hexagonal close-packed ruthenium, biaxially strained by +3% in the (101̄0) plane, cell otherwise fixed
functional: DFT-PBE
DOS within ~0.2 eV of E_F: 0.907 states/eV per atom
average Fermi velocity: 6.121 10⁵ m/s
elastic strain energy: 52.99 meV atom⁻¹
mean in-plane stress σ_∥ (positive = tensile): 19.43 GPa

tetragonal ordered Cs₀.₅Rb₀.₅CuHfN₂ in I4̄2m, under biaxial strain of +1.5% in the (001) plane
functional: optB88-vdW
elastic strain energy: 5.641 meV atom⁻¹
mean in-plane stress σ_∥ (positive = tensile): 3.057 GPa

cubic intermetallic NiFe in Pm3̄m
functional: DFT-PBE
remark: doubtful
average Fermi velocity: 2.477 10⁵ m/s

orthorhombic manganese bismuth oxide (Mn₂Bi₃O₇) in Cmc2₁
functional: PBE+U
ΔH_f: -1.72 eV/atom

orthorhombic intermetallic ZrNb₂Co₂Pd₇ in Pmmn
functional: DFT-PBE
ΔH_f: -0.40 eV/atom

trigonal sulfur in P3₂21, under biaxial strain of +1.5% in the (0001) plane
functional: rev-vdW-DF2
effective mass of electrons: 0.63 m_0

rhombohedral chromium(III) selenide in R3̄
functional: DFT-r2SCAN
net magnetic moment μ: 0.00 Bohr magnetons per atom

rhombohedral antimony, under uniaxial strain of -2.25% in the [11̄00] direction
functional: DFT-PBE
remark: without LO-TO splitting
highest phonon wavenumber at q = 0 (without LO–TO splitting): 148 cm-1
measured: Sb (R-3m): highest zone-centre phonon = 150 cm⁻¹ (at room temperature, by Raman spectroscopy, on crystalline antimony of 99.999% purity)

cubic intermetallic TiTaRu₂ in Fm3̄m
functional: DFT-r2SCAN
mean atomic volume: 15.1 Å³/atom

orthorhombic hafnium zirconium niobium nitride (Hf₂ZrNbN₄) in Cmmm, under uniaxial strain of -3% in the [001] direction
functional: DFT-PBE
theoretical bandgap energy: 0.00 eV

Mo2Co in Fm-3m, at 4 GPa
functional: EAM (force field)
mean atomic volume: 16.7 Å³/atom

BaPbSn2O6 in P4/mmm
functional: DFT-PBEsol
effective mass of electrons: 0.22 m_0

gamma-gallium selenide
functional: RPBE+D3
ΔH_f: -0.62 eV/atom
measured: GaSe (phase not stated): formation enthalpy = -146.4 kJ/mol (298 K)

Pb3SnHf2O9 in P4/mmm
functional: PBEsol0
theoretical bandgap energy: 4.18 eV

tetragonal intermetallic PtAu in P4/mmm, under biaxial strain of -1% in the (110) plane
functional: revPBE
DOS within ~0.2 eV of E_F: 0.848 states/eV per atom
average Fermi velocity: 4.694 10⁵ m/s
elastic strain energy: 1.336 meV atom⁻¹
mean in-plane stress σ_∥ (positive = tensile): -1.059 GPa

tetragonal lead titanium tin oxide (PbTi₂SnO₆) in P4mm
functional: LAK
theoretical bandgap energy: 1.28 eV

rhombohedral zinc nickel oxide (ZnNi₃O₄) in R3̄m
functional: DFT-PBEsol
effective mass of electrons: 1.16 m_0

orthorhombic ordered Ba₀.₅Sr₀.₅TiO₃ in Amm2
functional: DFT-PBEsol
a: 7.848 Å
lattice constant b: 5.581 Å
c-axis lattice parameter: 5.592 Å
density: 5.651 g/cc
avg. NN distance r_NN: 2.069 Å
minimum first-shell distance around Sr: 2.681 Å

rhombohedral hafnium titanium molybdenum nitride (Hf₂Ti₂MoN₅) in R3m
functional: DFT-PBE
density: 9.730 g/cc
avg. NN distance r_NN: 2.182 Å
a: 3.104 Å
c-axis lattice parameter: 37.97 Å
average nearest-neighbor distance at the 6-coordinate Mo site: 2.203 Å

rhombohedral gallium(III) sulfide in R3̄c, using the In₂S₃ cell parameters
functional: DFT-PBE
avg. NN distance r_NN: 2.635 Å
average nearest-neighbor distance at the 6-coordinate Ga site: 2.647 Å

rhombohedral intermetallic LaIr₃ in R3̄m, under uniaxial strain of +2% in the [11̄00] direction
functional: DFT-r2SCAN
mean atomic volume: 18.7 Å³/atom

monoclinic ZrHf₂GeO₈ in Cm
functional: DFT (LDA)
effective mass of electrons: 0.98 m_0

tetragonal strontium titanium ruthenium oxide (Sr₂TiRuO₆) in P4/mmm
functional: DFT-PBEsol
remark: doubtful: it includes the strain energy of another functional's geometry
ΔH_f: -2.61 eV/atom

rhombohedral ordered GaAs₀.₇₅Sb₀.₂₅ in R3m
functional: DFT (LDA)
ΔH_f: -0.25 eV/atom

cubic neodymium rhodium carbide (NdRh₃C) in Pm3̄m, under biaxial strain of -0.75% in the (001) plane
functional: DFT-PBEsol
density: 10.72 g/cc
avg. NN distance r_NN: 2.248 Å
minimum first-shell distance around Nd: 2.927 Å
longest center-to-vertex distance in the Nd coordination polyhedron: 2.950 Å
(001) out-of-plane strain: 0.788 %

K4BiVCl12 in R-3m
functional: MACE-MPA-0 (machine-learned potential)
ΔH_f: -1.56 eV/atom

orthorhombic TaCu₃As₂I₂ in Cmm2, at a pressure of 1.5 GPa
functional: DFT-PBE
mean atomic volume: 24.8 Å³/atom

trigonal intermetallic Mn₃Co₆Ga₂Sn in P3̄m1, under uniaxial strain of -3.6% in the [0001] direction
functional: RPBE
remark: doubtful: the average over energy may be far from the value at the Fermi level itself, and can even change the other way
spin polarization around the Fermi energy: 62.53 %

CoFe2Ni in P4/mmm
functional: EAM (force field)
G_VRH: 45.84 GPa
Hill Young's modulus E_H: 124.1 GPa
elastic modulus C11: 154.7 GPa
elastic modulus C12: 136.0 GPa
elastic modulus C13: 129.5 GPa
elastic modulus C33: 168.5 GPa

monoclinic magnesium copper gallium oxide (Mg₄CuGaO₆) in P2/m
functional: DFT (LDA)
ΔH_f: -2.52 eV/atom

hexagonal ordered Cd₀.₅Zn₀.₅Se in P6₃mc, under biaxial strain of -3% in the (0001) plane
functional: DFT-PBEsol
a: 4.006 Å
c-axis lattice parameter: 13.98 Å
density: 5.740 g/cc
avg. NN distance r_NN: 2.471 Å
minimum first-shell distance around Se: 2.427 Å
longest center-to-vertex distance in the Se coordination polyhedron: 2.609 Å

tetragonal PbSi₅Ge₆ in P4̄m2
functional: GFN1-xTB (tight binding)
mean atomic volume: 24.5 Å³/atom